First-principles data

GdLuO2(O2) in Cm by DFT (r2SCAN) → modulus of rigidity 59 GPa, modulus of elasticity in tension 158 GPa
Ga4Al5BiSb6As2 in P1 by DFT (r2SCAN) → B_0 57 GPa
monoclinic SmAcBe2O5 in Cc, monoclinic by DFT (r2SCAN) → atomic volume 11.5 Å³ per atom
trigonal ZnGeTe2 in P3m1, trigonal by G₀W₀@r2SCAN (with r2SCAN's spin-orbit coupling added) → calculated direct QP gap (G₀W₀+SOC) 1.72 eV, calculated difference between the direct and fundamental band gaps (G0W0+SOC) 0.35 eV
cubic YPtSb in F-43m, cubic, temperature: 300, mass of: Pt, mass: 58.7 by Boltzmann equation in PET-MAD, on a structure that the potential relaxed and DFT didn't, with Pt's mass set to 58.7 → wave-like tunneling fraction of κ_L at 300 K from the Boltzmann transport equation with a machine learning potential and one element's atomic mass altered 0.66 %, relative contribution of four-phonon processes to the scattering of heat-carrying modes at 300 K, from the Boltzmann transport equation with a machine-learned potential and one element's atomic mass modified 6.2 %, phonon mean free path at 50% cumulative lattice thermal conductivity at 300 K (BTE, machine-learning potential, one element's mass changed) 33.4 nm, lattice thermal conductivity along the a axis at 300 K from the Boltzmann transport equation using a machine learning interatomic potential, with the mass of one element altered 7.18 W/m-K, κ_L along b at 300 K (BTE, MLIP, one element's mass modified) 7.18 W/m-K, phonon thermal conductivity in the c direction at 300 K from the Boltzmann transport equation using a machine-learned interatomic potential, with one element's mass altered 7.18 W/m-K
hexagonal Hf5Si3B in P6_3/mcm, hexagonal, (11-20)-oriented surface by DFT (PBEsol) → work function φ 4.40 eV
hexagonal KNbS2 in P6_3/mmc, hexagonal, (0001)-oriented surface by DFT (r2SCAN) → ionization energy 2.08 eV
trigonal Li5Ga2Al2 in P-3m1, trigonal, spin-orbit: if heavy by DFT (r2SCAN) → r2SCAN resistivity of a square wire of width 8 nm at 300 K, including any spin-orbit correction 30.8 μΩ-cm
Li2VO3 in Cc by r2SCAN+U → atomic volume 8.4 Å³ per atom
orthorhombic Be5CO5 in Imm2, orthorhombic by DFT (r2SCAN) → electronic contribution to the dielectric constant from r2SCAN 3.40
MoSi2 in Cccm by DFT (r2SCAN) → Λ_50 at 300 K (phonon BTE, r2SCAN) 45.3 nm, four-phonon scattering rate of heat-carrying phonons normalized to their total rate at 300 K (Boltzmann equation, r2SCAN functional) 3.7 %, r2SCAN isotope effect P = (κ_pure − κ_nat)/κ_nat on the lattice thermal conductivity at 300 K 15.8 %
cubic La3Ag3Bi4 in I-43d, cubic by hybrid DFT (HSE06) → atomic volume 28.1 Å³ per atom
Bi2Ti2O7 in P41212 by r2SCANh → magnetic moment 0.00 Bohr magnetons per atom
hexagonal TiTa3B8 in P6/mmm, hexagonal by DFT (r2SCAN) → formation energy -0.80 eV per atom
SiSeS in I212121 by Meep, on r2SCAN with the gap of HSE06 → extinction ratio of the wire grid at 193 nm 30.3 dB, wire-grid polarizer transmittance at 193 nm 26 %
KNa8V3O3S9 in P21 by DFT (PBEsol) → B_0 27 GPa
orthorhombic BaCu3O4 in Cmmm, orthorhombic by r2SCAN+U → mean free path at which the normalized cumulative κ_ph reaches 0.5 at 300 K in r²SCAN+U BTE calculations 9.0 nm, relative weight of four-phonon processes in the scattering of heat-conducting phonons at 300 K (r2SCAN+U Boltzmann transport) 8.3 %
WMo2Re in Fm-3m, (111) surface by DFT (r2SCAN) → surface energy σ 3.30 J m⁻²
LiHgTaS4 in I-4 by r2SCAN+rVV10 → B_0 26 GPa
Ag2MnO3 in P41212 by r2SCAN+U → B_0 101 GPa
NaZnSb in P4/nmm by DFT (r2SCAN) → atomic volume 24.2 Å³ per atom [experimental value: volume = 24.61 Å³/atom (diffraction)]
monoclinic SrTeO3 in C2/m, monoclinic, temperature: 300 by Boltzmann equation in PET-MAD, on a structure that the potential relaxed and DFT didn't → average lattice thermal conductivity at 300 K from the Boltzmann transport equation with a machine-learned potential 0.93 W/m-K, lattice contribution to the thermal conductivity at 300 K, maximum over all directions (Boltzmann transport, machine-learnt potential) 1.16 W/m-K, Boltzmann-transport lattice thermal conductivity κ_l along the poorest-conducting direction at 300 K from a machine-learned force field 0.77 W/m-K, ratio of maximum to minimum directional lattice thermal conductivity at 300 K from the Boltzmann transport equation with a machine learning interatomic potential 1.52, directionally averaged lattice thermal conductivity κ_L of the isotopically pure crystal at 300 K from the phonon BTE with an ML potential 0.94 W/m-K, phonon ⟨Γ/ω⟩ at 300 K (MLIP, BTE) 4.02 %
tetragonal MgSn4Te5 in I4/m, tetragonal by r2SCAN+rVV10 → calculated band-gap energy 0.16 eV
monoclinic SnSi4N6 in P2_1/m, monoclinic by DFT (r2SCAN) → density 3.45 g/cc, crystal binding energy relative to isolated atoms 5.59 eV per atom